Computed values

β-Ga2Se3 (space group Cc, No. 9), -0.5% uniaxial strain along [010] by SevenNet-0 (machine-learned potential) → cell volume per atom 25.9 Å3/atom [experimental value: unstrained Ga2Se3 (Cc): volume = 24.56 Å³/atom (diffraction)]
SrAgSn (space group P-6m2, No. 187) by HSE03 → cell volume per atom 27.8 Å3/atom